With DFT (PBEsol), we obtain for GdPd3 (space group Pm-3m) (+0.8% biaxial strain in the (110) plane) a mean Fermi velocity of 4.696 10⁵ m/s, a largest spin moment on one atom of 6.805 μB, an energy relative to the unstrained cell of 1.514 meV/atom and a mean in-plane stress, positive in tension of 1.893 GPa.
Calculations on moncheite (platinum ditelluride) (+2% biaxial strain in the (10-10) plane, other dimensions held) with DFT (LDA) (remark: doubtful) yield a mean Fermi velocity of 5.272 10⁵ m/s.
Calculations on B2 YRh (space group Pm-3m) (-0.75% uniaxial strain along [001]) with PET-OMAD-S (machine-learned potential) yield a volume of 19.3 Å³ per atom. In experiments on unstrained YRh (Pm-3m), the volume is 19.77 Å³/atom (diffraction).
Calculations on In2ScAlN4 (space group Pm) with PET-OMat-S (machine-learned potential) yield a bulk modulus of 136 GPa.
Calculations on PtMn (space group R-3m) with DFT (PBEsol) (remark: not the ground state) yield an energy relative to the P4/mmm structure of 192.5 meV/atom, a Poisson's ratio (Hill average) of 0.344, a longitudinal speed of sound in a polycrystal of 4.247 km/s, a transverse speed of sound in a polycrystal of 2.072 km/s and an elastic Debye temperature of 284.6 K.
Calculations on ordered Al0.5Ga0.5F3 (space group R-3) (+2.25% biaxial strain in the (0001) plane) with GW (G0W0 from PBE) yield a calculated smallest direct gap of 10.05 eV.
Calculations on AuCdSn8 (space group C222) with DFT (PBEsol) yield a volume of 25.7 Å³ per atom.
Calculations on W2AlNi (space group Pmm2) (at 8 GPa) with DFT (PBE) yield a volume of 14.0 Å³ per atom.
With r2SCANh, we obtain for InGaAs2 (space group P3m1) (-0.5% biaxial strain in the (0001) plane) a calculated smallest direct gap of 0.304 eV. In the lab, Ga0.5In0.5As (alloy, F-43m) shows a band gap of 0.72 eV (polycrystal, 300 K, direct, n = 5e16 to 2.5e18 cm-3, photoconductivity).
Calculations on ordered Ti0.8Zr0.2Se2 (space group P-3m1) (on the lattice of Hf4ZrSe10) with PBE+D3(BJ) (remark: doubtful) yield a density of states within about 0.4 eV of the Fermi level of 0.315 states/eV per atom.
With PET-OMat-S+D3(BJ) (machine-learned potential), we obtain for Bi2As2Se3Te3 (space group Cm) a formation energy of -0.10 eV per atom.
Calculations on GeSi5C6 (space group P3m1) with DFT (PBE) yield a static dielectric constant of 10.6.